Calculated properties

HSE06 with independent particles predicts that TeO2 (P212121) (wavelength: 532) has an absorption coefficient α at λ = 532 nm from the HSE06 band structure of 0 per μm, an ε∞ (HSE06-IPA) of 4.44 and a Vd (HSE06 bands) of 23.4. When TeO2 (alpha, tetragonal paratellurite, P41212) is measured, the electronic permittivity is 5.38 (single crystal, along c, 300 K, FT-IR reflectance).